First-principles data

corundum vanadium sesquioxide, neutral vanadium vacancy (Vac_V), 40-atom simulation cell, O-rich chemical potentials by PBEsol -> formation energy -3.69 eV
LaYTaNbO8 (C2) by vdW-DF-cx (remark: doubtful: it includes the strain energy of another functional's geometry) -> energy of mixing from LaYTa2O8 and LaYNb2O8 in the C2 structure -0.411 meV/atom
HfSSe (P3m1), neutral Hf vacancy, under +1.5% of biaxial strain in the (0001) plane, 27-atom cell by PBE+D3(BJ) -> mean outward shift of the defect site's first shell of neighbours 0.208 Å, largest shift of a host atom 0.968 Å
sulvanite-type copper tantalum sulfide by LDA (remark: doubtful: it includes the strain energy of another functional's geometry) -> formation energy -0.73 eV/atom
actinium (Ac) (Fm-3m), (110) facet, film thickness 7.8 Å by PBEsol -> surface energy 0.79 J/m2
CoNiAl2 (P4/mmm), (110) facet, film thickness 8.2 Å by PBE -> magnetic moment 0.05 μB/atom
In10AlGaTe12, two-dimensional crystal by r²SCAN (remark: doubtful) -> ionization potential 5.58 eV
ordered W0.25Mo0.75Te2 (P-6m2), neutral tellurium vacancy (V_Te) (site 4 of 4), pure-element reservoirs, 36-atom supercell by rev-vdW-DF2 -> formation energy 2.78 eV
C14 TaCr2, neutral hydrogen interstitial (H_i), supercell of 36 atoms by PBEsol -> largest shift of a host atom 0.069 Å
ordered Cd0.75Zn0.25S0.75Se0.25 (Ima2), gold atom occupying a zinc lattice site (Au_Zn), 1 in every 4 substituted by PBEsol -> lattice constant a 8.123 Å, lattice constant b 8.151 Å, lattice constant c 11.69 Å, mean distance from the doped site to its 4 nearest neighbours 2.478 Å, change in volume per atom 0.693 %
ordered SnS0.5Se0.5 (Pmc2_1), two-dimensional crystal, 1L by HSE06@PBE -> calculated smallest direct gap 1.763 eV
Sb2Se2S, sheet by HSE03 (remark: doubtful: it includes the strain energy of another functional's geometry) -> energy of mixing from Sb2S3 and Sb2Se3 as such sheets 0.535 meV/atom
Ga5AlAs6 (P3m1), neutral arsenic vacancy (V_As) (site 3 of 6), supercell of 48 atoms by PBEsol -> mean outward shift of the defect site's first shell of neighbours -0.219 Å, largest shift of a host atom 0.649 Å
CdZn5O6 (R3), neutral oxygen vacancy (V_O) (site 2 of 4), pure-element reservoirs, 24-atom supercell by PBE (remark: doubtful: it includes the strain energy of another functional's geometry) -> formation energy 2.80 eV
Heusler MnNi2Sb (Fm-3m), (110) facet, film thickness 6.3 Å by LDA -> work function 4.53 eV
In3Ga3TeSe5 (Pm) by PBE -> volume 24.8 Å³/atom
rutile TiO2 (P42/mnm), (001) surface, 7.4 Å film by PBE+U (remark: doubtful: it includes the strain energy of another functional's geometry) -> surface energy 1.74 J/m2 [measured: TiO2 (rutile, P42/mnm): mean surface energy 2.2 J/m² (surface enthalpy)]
WGeSi (I4mm), (100) facet, film thickness 6.5 Å by PBE (remark: doubtful: it includes the strain energy of another functional's geometry) -> surface energy 2.26 J/m2
cubic barium yttrium tantalate, (110) facet, film thickness 12.0 Å by PBE -> calculated band gap 2.37 eV [measured: bulk Ba2YTaO6 (Fm-3m): band gap 4.6 eV (powder, diffuse reflectance)]
Pd2GeSi (P21), (100) surface, 4.9 Å film by PBEsol -> work function 4.58 eV
NaYBi (I4/mmm), (100) surface, 9.6 Å film by PBE -> work function 3.25 eV
PtCuTeS (I-4m2) by SevenNet-l3i5 (machine-learned potential) (remark: doubtful: the cell and its end members may not have kept one structure) -> energy of mixing from PtCuTe2 and PtCuS2 in the P4/mmm structure 37.77 meV/atom
ordered W0.5Mo0.5Se0.5Te1.5 (P3m1), phosphorus atom occupying a selenium lattice site (P_Se), 1 in every 4 substituted by HSE06 (remark: doubtful: the step to a band edge, which was taken from another method's bands, may not hold here) -> calculated gap between filled and empty levels 0.000 eV
TiMo (P2_1/m), (001) facet, film thickness 10.1 Å by PBE -> work function 3.41 eV